DFT results

Experiment gives ZnGeP2 (I-42d) a band gap of 2.0 eV (single crystal, absorption edge and electroreflectance). Within r2SCAN0, chalcopyrite zinc germanium phosphide (I-42d) (based on the r2SCAN crystal structure) is found to have a calculated energy band gap of 2.66 eV.